Computed values

Task: estimate the DFT-PBEsol result for a (001) slab of gray tin (Sn) (slab thickness 4.9 Å, H-passivated).
Answer: electron affinity 3.7 eV

Task: estimate the DFT-PBE result for a freestanding sheet of ordered Al0.5Ga0.5Te0.5Se0.5 (remark: doubtful).
Answer: electron affinity 3.8 eV

Task: estimate the DFT (LDA) result for a (11-20) slab of wurtzite ZnS (9.5 Å thick).
Answer: electron affinity 3.8 eV
Measurements on ZnS (zincblende, F-43m) find an electron affinity of 3.9 eV.

Q: What does DFT-PBE give for a (0001) slab of corundum-type Ga2O3 (6.7 Å thick)?
A: The electron affinity is 3.9 eV.
In the lab, Ga2O3 (C2/m) shows an electron affinity of 4 eV.

Task: estimate the rSCAN result for a (100) slab of B3N2P (space group Imm2, orthorhombic) (8.3 Å thick).
Answer: electron affinity 4.2 eV

Task: estimate the DFT (r2SCAN) result for a (010) slab of Ge2Sb2Te5 (space group Cm, monoclinic) (6.0 Å thick).
Answer: electron affinity 3.8 eV

Task: estimate the rev-vdW-DF2 result for a freestanding sheet of hexagonal MoTe2 (2L).
Answer: electron affinity 4.1 eV
Experiment gives MoTe2 (P63/mmc) an electron affinity of 4.14 eV (film, 5.6 nm, UPS valence edge combined with the Tauc gap).

Task: estimate the PBE+D3(BJ) result for a (11-20) slab of ordered AlP0.6As0.4 (space group R3m, rhombohedral) (5.9 Å thick).
Answer: electron affinity 5.1 eV

Q: What does HSE06@PBE give for a (110) slab of SnSeS (space group Imma, orthorhombic) (8.0 Å thick)?
A: The electron affinity is 4.9 eV.

Q: What does WC give for the (11-20) surface of MgCdSSe (space group R3m) (6.2 Å film)?
A: The electron affinity is 3.6 eV.

Task: estimate the r2SCAN+D3(BJ) result for a freestanding sheet of Sb3GaSe3STe2 (remark: doubtful).
Answer: electron affinity 4.5 eV

Task: estimate the DFT-PBEsol result for a (10-10) slab of wurtzite GaSb (space group P6_3mc, hexagonal) (7.5 Å thick).
Answer: electron affinity 4.1 eV
Experimentally, GaSb (zinc blende, F-43m) has an electron affinity of 4.06 eV.

Task: estimate the HSE06@PBE result for a (100) slab of Lu2Si3N4O3 (space group P-42_1m, tetragonal) (11.4 Å thick).
Answer: electron affinity 2.9 eV

Task: estimate the DFT (LDA) result for a (11-20) slab of ordered GaP0.5As0.5 (space group P3m1, trigonal) (3.9 Å thick).
Answer: electron affinity 3.9 eV

Task: estimate the DFT-PBE result for a (11-20) slab of Sr2NF (space group R-3m, rhombohedral) (7.6 Å thick).
Answer: electron affinity 1.9 eV

Task: estimate the DFT-PBEsol result for a (110) slab of SrZn2N2 (strontium zinc nitride) (space group P2/m, monoclinic) (10.2 Å thick).
Answer: electron affinity 3.2 eV

Q: What does PBE+D3(BJ) give for a (010) slab of In3PSb2 (space group Imm2, orthorhombic) (6.7 Å thick)?
A: The electron affinity is 4.5 eV.

Task: estimate the SCAN result for a (100) slab of Cd3S2Se (space group Imm2, orthorhombic) (8.4 Å thick).
Answer: electron affinity 4.3 eV

Q: What does hybrid DFT (HSE06) give for the (110) surface of cubic BAs (space group F-43m) (20.4 Å film)?
A: The electron affinity is 4.5 eV.

Task: estimate the HSE06@PBE result for the (0001) surface of α-quartz SiO2 (space group P3121) (7.3 Å film).
Answer: electron affinity 4.3 eV
In experiments on SiO2 (phase not stated), the electron affinity is 0.9 eV.

Q: What does PBE+D3(BJ) give for a freestanding sheet of monoclinic InSe (2L)?
A: The electron affinity is 4.0 eV.
Experiment gives InSe (layered, R3m) an electron affinity of 4.45 eV (few layers).

Q: What does HSEsol give for a sheet of SbAsP2 (space group P1) (1 layer) (remark: doubtful)?
A: The electron affinity is 3.2 eV.

Task: estimate the PBE+D3(BJ) result for a freestanding sheet of ordered Sn0.75Ge0.25S0.25Se1.75 (space group Pm, monoclinic) (2L) (remark: doubtful).
Answer: electron affinity 5.5 eV

Task: estimate the DFT (r2SCAN) result for a (001) slab of SnS2 (tin sulfide) (space group Fd-3m, cubic) (5.3 Å thick).
Answer: electron affinity 4.5 eV
Experimentally, SnS2 (2H polytype, hexagonal layered, P-3m1) has an electron affinity of 4.16 eV (single crystal, (001) face, 300 K, IPES and XPS secondary electron cut-off).